Ga2Cu2Dy (#139), same cell size and shape as DyCu2Si2
functional: PBEsol
calculated VBM–CBM gap: 0.00 eV

H4SnNCl3 (#146)
functional: HSE06
calculated VBM–CBM gap: 3.43 eV

BaGe4O9 (P321), +1.6% biaxial strain in the (11-20) plane, other dimensions held
functional: PBEsol
calculated VBM–CBM gap: 3.12 eV

CdPb4S2Se3 (#166)
functional: LDA
calculated VBM–CBM gap: 0.36 eV

CoNi (Pnma)
functional: PBEsol+DMFT
calculated VBM–CBM gap: 0.00 eV

Re3Si (#223)
functional: r2SCAN
calculated VBM–CBM gap: 0.00 eV

CuSrCa2O4 (#65)
functional: TM
calculated VBM–CBM gap: 0.00 eV

ZrFeF6 (#123), P4/mmm-ordered, unlike-pair fraction 67%
functional: HSE06
calculated VBM–CBM gap: 2.91 eV

CsHSe (#11)
functional: HISS
calculated VBM–CBM gap: 4.07 eV

CoIrRu4Si2 (#115)
functional: r2SCAN
calculated VBM–CBM gap: 0.00 eV

Ca2IrO4 (I4/mmm), on the lattice of Sr2IrO4
functional: PBEsol
calculated VBM–CBM gap: 0.00 eV

InSe (#139), -2% biaxial strain parallel to (110)
functional: HSE06
remark: doubtful
calculated VBM–CBM gap: 0.24 eV
experimental value: unstrained InSe (rhombohedral, R3m): band gap = 1.32 eV (indirect)

Ga2Al2BaO7 (#176)
functional: r2SCAN
calculated VBM–CBM gap: 4.71 eV

1T-Lu2CCl2
functional: HISS
calculated VBM–CBM gap: 2.02 eV

CI3F (#62)
functional: PBEsol0
calculated VBM–CBM gap: 3.55 eV

ordered MgTiIrIn0.5Al0.5 (#115), +1% biaxial strain in (001), no Poisson relaxation
functional: HSEsol
calculated VBM–CBM gap: 1.20 eV

HfSrSb2O8 (#164)
functional: LDA
calculated VBM–CBM gap: 2.26 eV

Ga6InAs7 (#160), -2.4% biaxial strain parallel to (0001)
functional: HSE06
calculated VBM–CBM gap: 1.01 eV

ZnHg2Cd3Te6 (#156), +2.4% biaxial strain in (0001), no Poisson relaxation
functional: PBEsol
calculated VBM–CBM gap: 0.00 eV

Mg2GaAl3O8 (R3m), -2.4% biaxial strain in the (10-10) plane
functional: DD-RSH-CAM
calculated VBM–CBM gap: 7.88 eV

Ga5CoLu (#123)
functional: mBEEF
calculated VBM–CBM gap: 0.00 eV
experimental value: band gap = 0 eV (a metal, no gap)

Hf5Ge3 (#193), -1% biaxial strain parallel to (0001)
functional: PBEsol
calculated VBM–CBM gap: 0.00 eV
experimental value: unstrained Hf5Ge3 (P63/mcm): band gap = 0 eV (metallic, no gap)

Ni2SiO4 spinel, ε_[111] = -1%, uniaxial
functional: WC
calculated VBM–CBM gap: 0.81 eV

Co5Si6 (Immm)
functional: HSEsol
calculated VBM–CBM gap: 0.00 eV

Pb3Cd5S8 (P3m1)
functional: HSE06
calculated VBM–CBM gap: 1.93 eV

VPt3Se4Te4 (P3m1), spins ferromagnetic
functional: HSE06+D3(BJ)
calculated VBM–CBM gap: 0.00 eV

HfSc2Ca3O9 (#164)
functional: rMS-RPBEl
calculated VBM–CBM gap: 0.00 eV

Al3Pt7 (#12)
functional: LDA
calculated VBM–CBM gap: 0.00 eV

BiIn2LaSe4 (#10), -2.4% biaxial strain parallel to (010)
functional: HSE06
calculated VBM–CBM gap: 0.00 eV

NaCdPS4 (I-4)
functional: GW (G0W0@HSE06)
calculated VBM–CBM gap: 4.82 eV

SrLi2GeSe4 (#121), at a pressure of 1.5 GPa
functional: AM05
calculated VBM–CBM gap: 1.42 eV

Sn3TaS2Se6 (#156), at a pressure of 4.5 GPa
functional: HSE06+D3(BJ)
calculated VBM–CBM gap: 0.00 eV